Mg3Te2Se [Immm] by LDA (remark: doubtful: the gap is so narrow that the bands may be crossed or inverted) => calculated energy band gap 0.14 eV
TiPt3S8 (titanium platinum sulfide) [P-3m1] by r2SCAN+D3(BJ) => calculated energy band gap 0.24 eV
Ag2MnSiS3Se [Cm] by HSE06 => calculated energy band gap 2.12 eV
TaSe2 (tantalum selenide) [P-6m2], biaxially strained by -3% in the (0001) plane, cell otherwise fixed by HSE06+D3(BJ) => calculated energy band gap 0.00 eV [experiment: unstrained TaSe2 (phase not stated): band gap = 0 eV (a metal, no gap)]
PtNbSe4 (platinum niobium selenide) [P2/m], in the unit cell of ZrNbSe4 by LDA => calculated energy band gap 0.00 eV
AuInSn intermetallic [Ima2] by optPBE-vdW => calculated energy band gap 0.00 eV
VCu intermetallic [Pm-3m] by HISS => calculated energy band gap 0.00 eV
Cs2LiAlCl6 (cesium lithium aluminum chloride) [Fm-3m], biaxially strained by +0.75% in the (111) plane by DD-r2SCANH => calculated energy band gap 7.31 eV
BeCd2O3 (beryllium cadmium oxide) [Imm2] by DD-RSH-CAM => calculated energy band gap 2.85 eV
Ta3Mo2 intermetallic [R-3m] by r2SCAN => calculated energy band gap 0.00 eV
Sn3SeS5 [P3m1], biaxially strained by +1.5% in the (0001) plane by evGW0@r2SCAN => calculated energy band gap 1.98 eV
ScNiC2 (scandium nickel carbide) [Amm2] by vdW-DF-C09 => calculated energy band gap 0.00 eV
orthorhombic Bi2S3 by GW (G₀W₀@r2SCAN) => calculated energy band gap 1.87 eV [experiment: band gap = 1.3 eV (direct)]
CaSc3 intermetallic [P-6m2] by PBEsol => calculated energy band gap 0.00 eV
SC16 GaAs by revTPSS => calculated energy band gap 0.00 eV [experiment: GaAs (phase not stated): band gap = 1.42 eV (crystalline material)]
CaPdCuGa2 intermetallic [I-4m2] by HSE06 => calculated energy band gap 0.00 eV
Ga3PSb2 [P3m1], +3% shear strain between [0001] and [11-20] by r2SCAN => calculated energy band gap 0.00 eV
ZrSnS4 (zirconium tin sulfide) [I-4] by GW (G₀W₀@HSE06) => calculated energy band gap 3.14 eV
AlGeO3 [P-31m] by optPBE-vdW => calculated energy band gap 3.10 eV
Li2HfF6 (lithium hafnium fluoride) [P-31m] by GW (G₀W₀@HSE06) => calculated energy band gap 12.54 eV
SnSi3 (tin silicide) [Pmma], -2% uniaxial strain parallel to [001] by PBEsol => calculated energy band gap 0.00 eV
Pb2Sn2S3Te [Amm2] by LDA => calculated energy band gap 0.25 eV
InAl3P4 (indium aluminum phosphide) [R3m] by DD-r2SCANH => calculated energy band gap 2.13 eV
MgPb5SSe5 [P2/m], biaxially strained by +3% in the (001) plane by mTASK => calculated energy band gap 1.38 eV
Au2In2CuSb (gold indium copper antimonide) [R3m] by r2SCAN+SOC => calculated energy band gap 0.00 eV
K3AuSe2 [R-3c] by GW (G₀W₀@HSE06) => calculated energy band gap 4.09 eV
Zn2VN3 (zinc vanadium nitride) [Cmc21], in the unit cell of Zn2TaN3 by HSE06 => calculated energy band gap 2.33 eV [experiment: Zn2VN3 (alloy, P63mc): band gap = 2.15 eV (film, optical transmittance edge)]
In2Al2N3As [C2], in the unit cell of In2Al2N3P by GW (G₀W₀@HSE06) => calculated energy band gap 1.18 eV
InGa2AlP4 [P-42m] by DD-RSH-CAM => calculated energy band gap 2.33 eV
black phosphorus (P) by HSEsol (remark: doubtful) => calculated energy band gap 0.28 eV [experiment: band gap = 0.3 eV (black phosphorus, direct)]
InAl2GaAs2Sb2 [Pm] by HSE06 => calculated energy band gap 0.73 eV
MgSe (magnesium selenide) [P42/mnm] by HISS => calculated energy band gap 4.06 eV [experiment: MgSe (zinc blende, F-43m): band gap = 4.05 eV (300 K)]